First-principles data

Crystal; Symmetry; Case; Functional; ΔEf [eV atom⁻¹]; observed
Sc2Ni2In; P4/mbm; -; r²SCAN+rVV10; -0.5; -
ZrHfC; No. 12; -; DFT (r2SCAN); -0.7; -
Ga2Ge4O12; No. 2; -; r²SCAN+rVV10; -1.7; -
SnNa2; No. 63; -; DFT (r2SCAN); -0.2; SnNa2 (phase not stated): formation enthalpy = -14.4 kcal/mol (298 K)
ScCu2YTe4; No. 10; -; DFT (r2SCAN); -1.0; -
rock-salt YSb; Fm-3m; -; DFT (r2SCAN); -1.4; formation enthalpy = -53 kcal/mol (NaCl type)
W2BeB; Amm2; -; DFT (r2SCAN); -0.4; -
La3B2N4; No. 71; -; DFT (r2SCAN); -1.5; -
CdCuCsS2; No. 119; -; hybrid DFT (HSE06); -0.8; -
La2Te; No. 166; -; DFT (PBEsol); -0.8; -
calcium ethanedioate; No. 53; -; DFT (r2SCAN); -2.0; CaC2O4 (phase not stated): formation enthalpy = -1360.6 kJ/mol (single crystal, 298 K)
NbGa11La6O28; No. 5; -; DFT (r2SCAN); -2.7; -
platinum monosilicide; No. 19; -; DFT (LDA); -0.7; PtSi (Pnma): formation enthalpy = -120 kJ/mol (298.15 K)
BiCd2O6As; No. 36; -; DFT (r2SCAN); -1.4; -
Y3Se4; No. 12; -; r²SCAN+rVV10; -2.1; -
CaSc9ZrO18B; No. 176; -; DFT (r2SCAN); -3.7; -
InCs2Br5; No. 62; -; r²SCAN+rVV10; -1.6; -
Ca2Ge2As3P; No. 5; -; r²SCANh; -0.6; -
Sn3SrTe4; No. 166; -; r²SCAN+rVV10; -0.7; -
2H-copper scandium oxide; No. 194; -; DFT (r2SCAN); -2.6; -
ZrTiZn2; P4/mmm; -; DFT (r2SCAN); -0.3; -
ZrThBa2O6; No. 12; -; DFT (r2SCAN); -3.6; -
SnAuK; No. 12; -; DFT (r2SCAN); -0.4; -
rhombohedral gadolinium chromium borate; -; -; DFT (r2SCAN); -2.7; -
BeHg2Te3; No. 9; -; DFT (r2SCAN); -0.3; -
GaAg2Te3; No. 9; -; r²SCAN+rVV10; -0.2; -
Cu5Rh5La2; No. 65; -; DFT (r2SCAN); -0.3; -
Sc3Te2S2; No. 12; -; DFT (r2SCAN); -1.8; -
Zn2La5; No. 15; non-spin-polarized; DFT (r2SCAN); -0.2; -
Hf2PSe2; No. 166; -; DFT (r2SCAN); -1.5; -
MoZnBaF7; No. 14; -; DFT (r2SCAN); -3.1; -
SrGa4O7; C2/c; -; r²SCAN+rVV10; -2.3; -